As measured, AlPO4 (P3221) has an electronic permittivity of 2.32 (in the basal plane, optical value quoted from Weber's handbook).
Task: estimate the DFT-r2SCAN result for aluminum phosphate (AlPO4) (space group P2_1).
Answer: electronic permittivity by r2SCAN 2.35

Task: estimate the DFT-r2SCAN result for SrZr(BO3)2 (space group P-31c).
Answer: electronic permittivity by r2SCAN 3.21